{"formula": "ordered Sc0.6In0.4N", "sg": "C2/m", "case": "Pb substitutional on Sc (site 1 of 2), 1 of 9 replaced", "xc": "DFT (PBE)", "energy of substitution [eV]": 6.76}
{"formula": "zinc-blende CdTe", "sg": "F-43m", "case": "In substituting for Cd, 1 in 16", "xc": "HSE06 hybrid DFT", "remark": "doubtful", "total spin moment ms of the cell [μ_B]": 0.997}
{"formula": "ordered AlAs0.5Sb0.5", "sg": "P1", "case": "S substitutional on As (site 3 of 3), 1 of 6 replaced", "xc": "DFT (PBE)", "energy of substitution [eV]": 0.30}
{"formula": "Sn2Si3CGe4", "sg": "Imm2", "case": "(010) surface, 4.0 Å thin film", "xc": "r2SCAN meta-GGA", "workfunction [eV]": 4.47}
{"formula": "GeTiSn2O8", "sg": "R3m", "xc": "HSE06 hybrid DFT", "remark": "doubtful: it includes the strain energy of another functional's geometry", "mixing enthalpy with respect to R3m GeTi3O8 and R3m GeSn3O8 [meV per atom]": -13.29}
{"formula": "Zn2AsI", "sg": "P3m1", "xc": "DFT (PBEsol)", "remark": "doubtful: the gap is so narrow that the bands may be inverted", "me* [m_0]": 0.11}
{"formula": "In2AlSb3", "sg": "P3m1", "case": "Mg substituting for In (site 4 of 4), 1 in 12", "xc": "DFT (PBEsol)", "lattice constant a [angstrom]": 4.491, "c-axis lattice parameter [angstrom]": 22.40, "mean dopant–neighbour distance over the 4 closest atoms [angstrom]": 2.757, "relative change in volume per atom [%]": -0.447}
{"formula": "Ni2MnAl", "sg": "P4/mmm", "xc": "r2SCAN meta-GGA", "electronic density of states near the Fermi level (within about 0.4 eV) [states/eV per atom]": 0.344, "spin polarization near the Fermi level [%]": -17.63, "largest on-site spin moment [μ_B]": 3.611}
{"formula": "RuO2", "sg": "P42/mnm", "case": "(100) surface, 11.2 Å thin film", "xc": "AM05", "electronic density of states near the Fermi level (within about 0.2 eV) [states/eV per atom]": 0.594}
{"formula": "orthorhombic tridymite (SiO2)", "sg": "C2221", "case": "(110) surface, 13.2 Å thin film", "xc": "HSE06@PBE", "computed minimum direct energy gap [eV]": 3.476, "experiment": "bulk SiO2 (P42/mnm): optical gap = 8.75 eV (single crystal, 290 K, optical absorption threshold)"}
{"formula": "AlCu", "sg": "P-6m2", "case": "(11-20) surface, 6.9 Å thin film", "xc": "DFT-LDA", "electronic density of states near the Fermi level (within about 0.2 eV) [states/eV per atom]": 0.352}
{"formula": "PdTe2", "case": "(10-10) film, about 11 Å thick, with Cl for the outermost Te", "xc": "DFT (PBE)", "mean nearest-neighbor separation [angstrom]": 2.620, "vertical height h between the lowest and highest atoms [angstrom]": 9.212, "substituent–host NN distance in the slab [angstrom]": 2.533}
{"formula": "CSi7", "sg": "Amm2", "case": "neutral C vacancy, 32-atom cell, Si-rich", "xc": "DFT (PBEsol)", "E_form [eV]": 2.43}
{"formula": "SnPtS2Se2", "sg": "Pm", "case": "nanosheet, number of layers: 2", "xc": "HSE06 hybrid DFT", "remark": "doubtful", "E_vac − E_VBM [eV]": 6.53}
{"formula": "In4TeSeS2", "sg": "P3m1", "case": "neutral antisite In on the S sublattice (site 1 of 2), supercell of 32 atoms", "xc": "DFT-LDA", "remark": "doubtful", "total spin moment ms of the cell [μ_B]": 0.327, "largest on-site spin moment [μ_B]": 0.087}
{"formula": "Bi6SeS2Te6", "case": "nanosheet", "xc": "HSE06@PBE", "electron affinity [eV]": 4.27}